Computed values

cubic CdSe in F-43m, cubic by r2SCAN meta-GGA => average volume per atom 28.9 Å^3/atom; vs measured: CdSe (P63mc): volume 28.05 Å³/atom (diffraction)